Computed values

cubic CaZrO$_3$ in #221 by revTPSS => average volume per atom 14.0 Å³ per atom; vs measured: volume = 12.99 Å³/atom (diffraction)
CsLu$_7$S$_{11}$ in #64 by r2SCAN+D3 => average volume per atom 24.8 Å³ per atom; vs measured: volume = 25.13 Å³/atom (293 K, diffraction)
CuFeSe2 in P-42m by revTPSS => average volume per atom 20.2 Å³ per atom; vs measured: CuFeSe2 (P-42c): volume = 21.12 Å³/atom (diffraction)
Heusler Rh$_2$MnGe in #225 by PET-OMATPES (a learned potential that was trained on r2SCAN), at its own relaxed structure and not DFT's => average volume per atom 13.8 Å³ per atom
spherocobaltite (CoCO$_3$) by optB88-vdW => average volume per atom 9.3 Å³ per atom; vs measured: volume = 9.39 Å³/atom (diffraction)
Cs$_2$W$_3$O$_9$(TeO$_3$) in #173 by r2SCAN0 => average volume per atom 16.0 Å³ per atom; vs measured: volume = 16.03 Å³/atom (296 K, diffraction)
L12 PdCu$_3$ in #221 by PBE => average volume per atom 12.9 Å³ per atom; vs measured: volume = 12.56 Å³/atom (diffraction)
LaNi$_{12}$B$_6$ in #36 by optB86b-vdW => average volume per atom 10.2 Å³ per atom; vs measured: volume = 10.37 Å³/atom (diffraction)
vysotskite (PdS) in #84 by OFR2 => average volume per atom 17.1 Å³ per atom; vs measured: volume = 17.07 Å³/atom (diffraction)
Pd2ZrGa in Fm-3m by LDA => average volume per atom 15.7 Å³ per atom
ErAu2 in I4/mmm by r2SCAN0 => average volume per atom 20.0 Å³ per atom; vs measured: volume = 19.94 Å³/atom (diffraction)
hexagonal close-packed Tm by B3LYP => average volume per atom 31.2 Å³ per atom; vs measured: volume = 30.27 Å³/atom (diffraction)
Pb$_4$(BO$_3$)$_2$(SO$_4$) in #14 by revPBE => average volume per atom 16.5 Å³ per atom; vs measured: volume = 14.55 Å³/atom (294 K, diffraction)
BaAl$_4$Se$_7$ in #7 by PBE+D3 => average volume per atom 25.8 Å³ per atom; vs measured: volume = 25.32 Å³/atom (93 K, diffraction)
rock-salt YSb in #225 by RPBE => average volume per atom 30.7 Å³ per atom; vs measured: volume = 29.28 Å³/atom (diffraction)
cubic EuF$_2$ by revPBE => average volume per atom 17.7 Å³ per atom; vs measured: volume = 16.23 Å³/atom (diffraction)